Calculated properties

r²SCAN+rVV10 gives SrSn4S5 (I4/m) a cell volume per atom of 25.0 Å^3/atom. DFT (r2SCAN) gives monoclinic Ag$_{2}$ZnNiO$_{4}$ (C2/c) a cell volume per atom of 11.6 Å^3/atom. DFT (r2SCAN) gives Zr2MoCN2 (I4/mmm) a cell volume per atom of 11.6 Å^3/atom. DFT (r2SCAN) gives the (001) surface of OsSiTe (P21/c) a surface formation energy of 1.20 J m⁻². DFT (r2SCAN) predicts that monoclinic La$_{8}$Gd$_{8}$Al$_{16}$O$_{47}$ (Pm) has a modulus of rigidity of 119 GPa and a tensile modulus of 295 GPa. DFT (r2SCAN) predicts that α-copper(II) niobate has a density of 5.58 g/cm³, an energy relative to competing phases of 2 meV per atom and an energy of cohesion of 6.17 eV/atom. In experiments on CuNb2O6 (phase not stated), the density is 5.6 g/cm³. DFT (LDA) predicts that wurtzite aluminium nitride has a cell volume per atom of 10.2 Å^3/atom. When it is measured, the volume is 10.43 Å³/atom (diffraction). DFT (r2SCAN) gives tetragonal Ti$_{5}$Te$_{4}$ (I4/m) a modulus of rigidity of 28 GPa and a tensile modulus of 69 GPa. r²SCAN+rVV10 gives a (0001)-oriented surface of trigonal Si$_{7}$C$_{7}$F (P-3m1) an electron affinity (semilocal DFT) of 6.28 eV and a semilocal IP of 7.91 eV. DFT (r2SCAN) gives monoclinic Zn$_{2}$Be$_{5}$O$_{7}$ (C2) a ΔH$_{f}$ of -2.52 eV/atom. DFT (r2SCAN) gives Ni2 Si2 Tm1 (I4/mmm, tetragonal) a cell volume per atom of 14.4 Å^3/atom. DFT (PBEsol) gives tetragonal Ti$_{4}$Nb$_{4}$Pt$_{9}$ (I4mm) a magnetic moment per atom of 0.00 μ_B/atom. DFT (r2SCAN) predicts that orthorhombic Hf$_{3}$NbGaGe$_{7}$ (Imm2) has a magnetic moment per atom of 0.00 μ_B/atom. hybrid DFT (HSE06) predicts that monoclinic Cs$_{2}$SnSe$_{2}$S (C2/m) has a calculated band-gap energy of 3.00 eV. DFT (r2SCAN) predicts that monoclinic PtGe$_{3}$O$_{8}$ (C2/m) has a ΔH$_{f}$ of -1.51 eV/atom. r²SCAN+U+rVV10 gives a (001)-oriented surface of triclinic cupric chromate (P-1) (remark: may be polar) a surface formation energy of 1.20 J m⁻². rev-vdW-DF2 gives Y3C4I2 (C2/m) a ΔH$_{f}$ of -0.71 eV/atom. r²SCAN+U gives monoclinic FeAlV$_{2}$O$_{8}$ (C2/m) a cell volume per atom of 11.3 Å^3/atom. DFT (r2SCAN) gives a (01-12)-oriented surface of corundum-type Mg$_{4}$Ta$_{2}$O$_{9}$ a semilocal IP of 8.60 eV and an electron affinity (semilocal DFT) of 3.76 eV. r²SCAN+U predicts that KCu3Co4Mn2O12 (P321) has a calculated band-gap energy of 1.72 eV. r²SCAN+rVV10 predicts that tetragonal CdIn$_{2}$GeN$_{4}$ (P-42m) has a cell volume per atom of 14.2 Å^3/atom. DFT (r2SCAN) predicts that rhombohedral Ba$_{3}$Si$_{2}$Po$_{6}$ (R-3c) has a magnetic moment per atom of 0.00 μ_B/atom. r²SCAN+rVV10 predicts that monoclinic Y$_{2}$Zr$_{5}$O$_{12}$S (P2$_{1}$/m) has a bulk modulus K of 162 GPa. r²SCAN+U predicts that Mg3VO4 (P2/c) has a highest magnetic moment on any atom of 2.20 Bohr magnetons, a spontaneous magnetization of 0.00 T and a ferromagnetic stabilization energy relative to the lowest competing magnetic order of -144 meV per magnetic atom.